First-principles data

When Rb2PdC2 (P-3m1) is measured, the smallest direct gap is 2.77 eV (powder, diffuse reflectance). HSE06@PBE predicts that Rb₂PdC₂ (P3̄m1, No. 164) has a computed E_g (direct) of 2.515 eV. rev-vdW-DF2 predicts that InGa3Te4 (P3m1) (+2% biaxial strain in the (0001) plane) has an electronic DOS in a window of about ±0.2 eV centered on the Fermi energy of 0.029 states/eV per atom. MACE-MPA-0 (machine-learned potential) gives NaLaTi2O6 (Cmmm) a mean atomic volume of 12 Å³/atom. PBEsol gives B₂AsSb (R3m, No. 160) a calculated density of 5.756 g/cc, a ⟨d_NN⟩ of 2.116 Å, a lattice parameter a of 3.543 Å, a c of 17.38 Å and a mean distance between the boron site and the 4 closest atoms of 2.171 Å.